Calculations on C2Ge3Si5 (100) (#119) (5.4-Å-thick slab) with r2SCAN meta-GGA yield a calculated energy gap of 0.00 eV.
Calculations on AlGaInP3 (010) (#8) (5.9-Å-thick slab) with DFT-LDA yield an ionisation energy of 5.68 eV.
Calculations on a Zr_Hf^0 center (site 2 of 2) in Hf3O8Zr (#38) (pure-element reservoirs, 24-atom supercell) with PW91 (remark: doubtful: it includes the strain energy of another functional's geometry) yield a formation energy of -0.01 eV.
With DFT (PBE), we obtain for BaCdFSb (100) (#129) (9.3-Å-thick slab) a CBM depth below vacuum of 2.37 eV.
With r2SCAN+D3(BJ), we obtain for an I_Te^0 center in bismuth telluroiodide (BiTeI) (#156) (pure-element reservoirs, 27-atom supercell) a formation energy of 0.53 eV.
With PET-OMat-S (machine-learned potential), we obtain for HfS4Zr (010) (#14) (9.4-Å-thick slab) a surface energy σ of 0.38 J m⁻².
With PBE+D3(BJ), we obtain for a neutral S vacancy (site 4 of 6) in WMo3S6Se2 (P3m1) (36-atom cell) a calculated widest band gap in the vicinity of the Fermi level of 0.268 eV and a calculated energy separation between the highest filled and lowest empty states of 0.000 eV.
Calculations on FeB-type lanthanum monosilicide (010) (5.9-Å-thick slab) with DFT (PBE) yield a density of electronic states g(E) within roughly 0.2 eV on either side of the Fermi level of 1.033 states/eV per atom.
Calculations on silicon (Si) (#141) (+1% biaxial strain in the (001) plane) with HSE06@PBE yield a calculated widest band gap in the vicinity of the Fermi level of 1.030 eV and a calculated energy separation between the highest filled and lowest empty states of 1.030 eV. Experiment gives unstrained Si (diamond cubic, Fd-3m) a band gap of 1.1 eV.
With DFT (PBE), we obtain for a Ga_Al center in AlC2SbTi4 (#187) (1 in every 4 substituted) a density of electronic states g(E) within roughly 0.4 eV on either side of the Fermi level of 0.497 states/eV per atom.
With PBE0@PBE, we obtain for a freestanding sheet of arsenic selenide (As2Se3) (#12) (2-layer slab) an ionisation energy of 5.75 eV.
With DFT (PBE), we obtain for O4SbY (#13) a ΔEf of -2.37 eV atom⁻¹.
Calculations on Mo3W2 (100) (#12) (3.5-Å-thick slab) with DFT (PBEsol) yield a workfunction of 4.33 eV.
With DFT (PBEsol), we obtain for a (100)-oriented surface of yttrium tantalate (YTaO4) (#4) (5.1-Å-thick slab) a CBM depth below vacuum of 3.81 eV.
Calculations on C4Si3Sn (#215) with MACE-MPA-0+D3(BJ) (machine-learned potential) yield a ΔEf of 0.01 eV atom⁻¹.
With DFT-LDA, we obtain for a Sn_Se^0 center (site 3 of 3) in S5Se3Sn4 (#156) (simulation box of 36 atoms) a calculated energy separation between the highest filled and lowest empty states of 0.000 eV.
With DFT (PBE), we obtain for w-aluminum nitride (10-10) (10.8-Å-thick slab) an ionisation energy of 5.64 eV. Experimentally, AlN (P63mc) has an ionisation energy of 9.5 eV (air-exposed epitaxial film, unchanged after sputter and anneal, synchrotron ARUPS).
With PBE+D3(BJ), we obtain for a V_Pb^0 center in a sheet of O4PbSn3 (simulation box of 32 atoms) (remark: doubtful) an ionisation energy of 5.04 eV.
Calculations on a freestanding sheet of 1T-tantalum diselenide (2-layer slab) with r2SCAN meta-GGA yield a density of electronic states g(E) within roughly 0.2 eV on either side of the Fermi level of 0.507 states/eV per atom.
Calculations on m-hafnia (001) (5.2-Å-thick slab) with DFT (PBE) yield a CBM depth below vacuum of 2.78 eV. In experiments on HfO2 (phase not stated), the electron affinity is 2.7 eV.
Calculations on BaSi4Sr (100) (#119) (4.5-Å-thick slab) with WC (remark: doubtful) yield a workfunction of 1.90 eV.
Calculations on a Mn_Ti center in N2SiTi (#166) (1 in every 7 substituted) with DFT (PBE) yield a density of electronic states g(E) within roughly 0.4 eV on either side of the Fermi level of 0.252 states/eV per atom, a spin polarisation in the vicinity of the Fermi level of 9.13 %, a total spin moment per cell of 3.146 Bohr magnetons and a largest local magnetic moment (spin contribution) of 3.447 Bohr magnetons.
Calculations on a (100)-oriented surface of scandia (Sc2O3) (#12) (11.3-Å-thick slab) with PW91 (remark: doubtful: it includes the strain energy of another functional's geometry) yield a surface energy σ of 0.92 J m⁻².
Calculations on a freestanding sheet of BiGeInTe4 (#160) (thickness 1 layer) with rev-vdW-DF2 (remark: doubtful) yield an ionisation energy of 5.36 eV.
With DFT (PBE), we obtain for CaGe2Ni2 (100) (#139) (4.0-Å-thick slab) a density of electronic states g(E) within roughly 0.2 eV on either side of the Fermi level of 0.676 states/eV per atom.
Calculations on Cs2NaTaS4 (Fddd) with DFT (PBE) yield a hole effective mass (harmonic mean over directions) of 3.019 m0.
With r2SCAN+D3(BJ), we obtain for a freestanding sheet of CdS2Sn (#160) (thickness 1 layer) a calculated energy gap of 1.07 eV.
With PBEsol+D3(BJ), we obtain for a Mg_Zn^0 center (site 2 of 2) in CdMg3O6Zn2 (#8) (pure-element reservoirs, 36-atom supercell) (remark: doubtful: it includes the strain energy of another functional's geometry) a formation energy of -2.42 eV.
Calculations on NiPd (#166) with DFT (PBEsol) yield a lattice parameter along the a axis of 2.655 Å, a lattice constant c of 12.52 Å, a ρ of 10.76 g/cm^3, a mean nearest-neighbour distance of 2.589 Å and a minimum atomic pair distance r_min of 2.589 Å.
Calculations on a Zr_Nb center (site 3 of 3) in CNNbTa (#6) (1 in every 6 substituted) with DFT (PBE) yield a density of electronic states g(E) within roughly 0.4 eV on either side of the Fermi level of 0.390 states/eV per atom.
With PBE+D3(BJ), we obtain for MoSe3TeW (#12) a lattice parameter along the a axis of 26.69 Å, a b-axis lattice constant of 3.332 Å, a lattice constant c of 5.764 Å, a ρ of 8.523 g/cm^3, a mean nearest-neighbour distance of 2.562 Å and a lattice angle β of the conventional cell of 101.6 °.
Calculations on a neutral Sc-on-Bi antisite in Sc3BiO6 (R3) (40-atom cell, from the pure elements) with DFT (PBEsol) yield a formation energy of -5.64 eV.